DFT-PBE gives Li2MgSb (P4/mmm) a lowest zone-center optical phonon frequency (negative if imaginary) of 130.4 cm⁻¹.

MS2 predicts that a sheet of Hf3S5Te has a computed lowest direct band-gap energy E_dir of 1.598 eV.

DFT-PBE predicts that B6P (R-3m) (-0.5% [0001] uniaxial strain) (remark: without LO-TO splitting) has a highest Γ-point phonon frequency of 1049 cm⁻¹.

rev-vdW-DF2 predicts that PbZnS2 (P-6m2) (at 0.5 GPa) has a relative volume change of -3.085 %.

LDA (VWN) gives Cs2Te (P6_3/mmc) a computed lowest direct band-gap energy E_dir of 1.384 eV. In experiments on Cs2Te (Pnma), the band gap is 3.2 eV (p-type).

RPBE predicts that gamma-MoC has a lowest zone-center optical phonon frequency (negative if imaginary) of 516.3 cm⁻¹.

DFT-PBEsol gives AlW3 (Fm-3m) (remark: doubtful) an average v_F of 4.649 10⁵ m/s.

DFT-PBE predicts that baddeleyite-type HfO2 has a volume per atom of 11.8 Å^3/atom. Experiment gives it a volume of 11.53 Å³/atom (diffraction).

PW91 predicts that Hg2PCl (R3m) (on the lattice of Hg2AsCl) has a D(E) averaged from about 0.2 eV below to about 0.2 eV above E_F of 0.117 states/eV per atom.

DFT-PBEsol predicts that ordered Si0.5Ge0.5 (P-6m2) (under biaxial strain of -1.5% in the (10-10) plane) has a strain energy of 5.912 meV atom⁻¹ and an average in-plane normal stress (+ tensile, − compressive) of -2.983 GPa.

MACE-MPA-0 (machine-learned potential) gives CoPdSi2 (P21/m) a volume per atom of 13.1 Å^3/atom.

DFT-PBE predicts that ordered TiSi0.5Ge0.5 (Pmmm) (+3% (001) biaxial strain, out-of-plane dimension fixed) has an average distance from each atom to its closest neighbor of 2.716 Å, a distance from titanium to the closest atom in its first coordination shell of 2.716 Å and a longest center-to-vertex distance in the Ti coordination polyhedron of 2.958 Å.

MS2 gives γ-HMnO2 (P21/c) (at 16 GPa) a computed bandgap of 0.99 eV.

GW (G₀W₀@PBE) predicts that cubic SrTiO3 (Pm-3m) (+1.5% [111] uniaxial strain) has a computed bandgap of 3.34 eV. Experiment gives unstrained SrTiO3 (Pm-3m) a band gap of 3.2 eV (298 K).

PET-MAD-S 1.6+D3(BJ) (machine-learned potential) predicts that O1-NiO2 (under biaxial strain of -1% in the (0001) plane) has a volume per atom of 9.8 Å^3/atom.

MACE-MPA-0 (machine-learned potential) gives gamma-VH2 a volume per atom of 6.2 Å^3/atom. Experimentally, it has a volume of 6.49 Å³/atom (diffraction).